{"formula": "VO(AsO4)", "sg": "P21/c", "xc": "HSE06", "calculated lowest direct bandgap [eV]": 3.83, "calculated SOC-corrected band gap [eV]": 3.80}
{"formula": "antimony triazide", "sg": "R-3", "xc": "HSE06", "calculated lowest direct bandgap [eV]": 3.64, "calculated SOC-corrected band gap [eV]": 3.42}
{"formula": "LiAlSiO4", "sg": "Pc", "xc": "HSE06", "calculated lowest direct bandgap [eV]": 7.18}
{"formula": "calcium magnesium oxide", "sg": "R-3m", "xc": "HSE06", "calculated lowest direct bandgap [eV]": 6.09}
{"formula": "zeta-vanadium(V) oxide", "xc": "r2SCANh", "calculated lowest direct bandgap [eV]": 2.99, "density [g/cm3]": 3.49, "decomposition energy (negative if stable) [meV atom⁻¹]": 30, "experiment": "V2O5 (Pmmn): smallest direct gap 2.3 eV (powder, diffuse reflectance), density 3.357 g/cm³"}
{"formula": "Sr12Ge3SiO8", "sg": "I23", "xc": "HSE06", "calculated lowest direct bandgap [eV]": 1.59, "calculated SOC-corrected band gap [eV]": 1.54}
{"formula": "Ca4V2O9", "sg": "P21/c", "xc": "r2SCAN+U", "calculated lowest direct bandgap [eV]": 3.25}
{"formula": "ordered In0.5Ga0.5As", "sg": "Pna21", "xc": "HSE06", "calculated lowest direct bandgap [eV]": 0.90, "experiment": "In0.5Ga0.5As (alloy, F-43m): band gap 0.72 eV (polycrystal, 300 K, direct, n = 5e16 to 2.5e18 cm-3, photoconductivity)"}
{"formula": "EuIn11Ge6Te35I", "sg": "P1", "xc": "HSE06", "calculated lowest direct bandgap [eV]": 1.39}
{"formula": "Cs2Cu2TiGeO6", "sg": "P21/m", "xc": "HSE06", "calculated lowest direct bandgap [eV]": 3.56, "calculated SOC-corrected band gap [eV]": 3.51}
{"formula": "Ba2MgMoO6", "sg": "Fm-3m", "xc": "r2SCAN+rVV10", "calculated lowest direct bandgap [eV]": 2.53, "experiment": "band gap 2.7 eV (powder, diffuse reflectance)"}
{"formula": "Zn4Ge5P6Te", "sg": "F-43m", "xc": "HSE06", "calculated lowest direct bandgap [eV]": 0.57}
{"formula": "MgMoN2", "sg": "R3m", "xc": "HSE06", "calculated lowest direct bandgap [eV]": 2.35, "calculated SOC-corrected band gap [eV]": 1.10}
{"formula": "Tl2TiO5", "sg": "Pnma", "xc": "HSE06+D3", "calculated lowest direct bandgap [eV]": 2.05, "calculated SOC-corrected band gap [eV]": 2.02, "density [g/cm3]": 8.98, "decomposition energy (negative if stable) [meV atom⁻¹]": -15}
{"formula": "AgCdBeBS4", "sg": "I-4", "xc": "HSE06", "calculated lowest direct bandgap [eV]": 3.49}
{"formula": "TiGe2O6", "sg": "P42/mnm", "xc": "HSE06", "calculated lowest direct bandgap [eV]": 3.28}
{"formula": "hafnium(IV) nitride", "sg": "Pnma", "xc": "HSE06", "calculated lowest direct bandgap [eV]": 1.16, "calculated SOC-corrected band gap [eV]": 1.10, "experiment": "Hf3N4 (I-43d): band gap 1.8 eV (at an unstated temperature, by x-ray absorption and emission), band gap 2.05 eV (soft X-ray absorption and emission spectroscopy)"}
{"formula": "AgCuReCl6", "sg": "P21", "xc": "HSE06", "calculated lowest direct bandgap [eV]": 2.34, "calculated SOC-corrected band gap [eV]": 2.16}
{"formula": "Sc4Hf3O12", "sg": "P-1", "xc": "HSE06", "calculated lowest direct bandgap [eV]": 6.09, "calculated SOC-corrected band gap [eV]": 6.01}
{"formula": "c-Zr3N4", "sg": "I-43d", "xc": "r²SCAN", "calculated lowest direct bandgap [eV]": 1.00, "experiment": "band gap 1.6 eV (cubic (c-Zr3N4))"}
{"formula": "Y2Ni2O7", "sg": "Fd-3m", "xc": "r2SCAN+U+rVV10", "calculated lowest direct bandgap [eV]": 1.05}
{"formula": "ZnIn2GeN4", "sg": "I-4", "xc": "HSE06", "calculated lowest direct bandgap [eV]": 1.47, "calculated SOC-corrected band gap [eV]": 1.47}
{"formula": "ZnGaPS", "sg": "Pmn21", "xc": "HSE06", "calculated lowest direct bandgap [eV]": 2.76, "calculated SOC-corrected band gap [eV]": 2.75, "density [g/cm3]": 4.06, "decomposition energy (negative if stable) [meV atom⁻¹]": 30}
{"formula": "Mg2AuO2Cl", "sg": "R-3m", "xc": "HSE06", "calculated lowest direct bandgap [eV]": 3.35, "calculated SOC-corrected band gap [eV]": 3.08}
{"formula": "Cs2NaVTe4", "sg": "Fddd", "xc": "HSE06", "calculated lowest direct bandgap [eV]": 1.57, "calculated SOC-corrected band gap [eV]": 1.54}
{"formula": "NaNbO3", "sg": "R3c", "xc": "HSE06", "calculated lowest direct bandgap [eV]": 4.32, "experiment": "NaNbO3 (Pbcm): smallest direct gap 4.45 eV (295 K, spectroscopic ellipsometry)"}
{"formula": "scandium borate", "sg": "Cmcm", "xc": "HSE06", "calculated lowest direct bandgap [eV]": 6.10}
{"formula": "Ca8As2S5", "sg": "Cmc21", "xc": "HSE06", "calculated lowest direct bandgap [eV]": 1.54, "calculated SOC-corrected band gap [eV]": 1.51}
{"formula": "RbInAs", "sg": "P21/c", "xc": "HSE06", "calculated lowest direct bandgap [eV]": 1.21}
{"formula": "In12Sn5Te12", "sg": "I-43m", "xc": "HSE06", "calculated lowest direct bandgap [eV]": 1.16}
{"formula": "NaSbTe2", "sg": "P-3m1", "xc": "HSE06", "calculated lowest direct bandgap [eV]": 1.40, "calculated SOC-corrected band gap [eV]": 0.83, "experiment": "NaSbTe2 (alloy, Fm-3m): band gap 0.47 eV"}
{"formula": "Be4HgPo4Te", "sg": "I-4", "xc": "HSE06", "calculated lowest direct bandgap [eV]": 1.84, "calculated SOC-corrected band gap [eV]": 1.07}